DFT results

Cs2RbMnCl6 (space group P21/c) | r²SCAN+rVV10 | V/N: 31.6 Å3/atom
C3H4SeS (space group P-1) | PBE+D3 | V/N: 13.5 Å3/atom
KAgC2O5 (space group P1) | r²SCANh | V/N: 13.5 Å3/atom
In2ThBr6 (space group C2/c) | r²SCAN+rVV10 | V/N: 31.6 Å3/atom
Ta2ZnAl3 (space group P63/mmc) | DFT-r2SCAN | V/N: 15.2 Å3/atom
SrPdSn2Bi (space group I4mm) | DFT-r2SCAN | V/N: 27.9 Å3/atom
SrCaCu (space group P63mc) | DFT-PBE | V/N: 35.5 Å3/atom
LuOCl (space group R-3m) | DFT-r2SCAN | V/N: 18.8 Å3/atom
MgIr5Be2B2 (space group Cmmm) | DFT-PBEsol | V/N: 11.8 Å3/atom
Tl2CdSnSe4 (space group I-42m) | r²SCAN+rVV10 | V/N: 27.9 Å3/atom
Ag3F13 (space group P-1) | DFT-PBE | V/N: 17.5 Å3/atom
tetragonal BiOCl | DFT-PBE | V/N: 20.8 Å3/atom; vs experimental value: volume = 18.49 Å³/atom (293 K, diffraction)
Mn2SnSb (space group Pmmn) | DFT-r2SCAN | V/N: 21.1 Å3/atom
Cd2P3Cl (space group C2/c) | r²SCANh | V/N: 22.6 Å3/atom; vs experimental value: Cd2P3Cl (Cc): volume = 22.13 Å³/atom (diffraction)
wurtzite-stannite Cu2HgSiS4 | DFT-r2SCAN | V/N: 19.2 Å3/atom
TlSbSe2 (space group R-3m) | DFT-r2SCAN | V/N: 28.8 Å3/atom; vs experimental value: TlSbSe2 (Cmmm): volume = 28.21 Å³/atom (diffraction)